Simulation summary

SnGeSi4 (Pm), P(Si) defect (site 4 of 8), substituted fraction x = 1/16 by HSE06 (remark: doubtful: it includes the strain energy of another functional's geometry) -> substitution energy E_sub 0.6 eV
Pt2SnSe6, isolated sheet by r2SCAN -> unit-cell edge length a 6.478 Å, height difference Δz between the highest and lowest atoms 2.807 Å
Li2TeS3(001) surface (P21/c), 11.5 Å thin film by HSE06 -> calculated bandgap 1.8 eV [lab value: bulk Li2TeS3 (P21/c): band gap = 1.95 eV (powder, diffuse reflectance)]
IrNb (P4/mmm), Rh(Nb) defect, doped with 6.25% rhodium by r2SCAN -> DOS near E_F (about ±0.4 eV) 0.706 states/eV per atom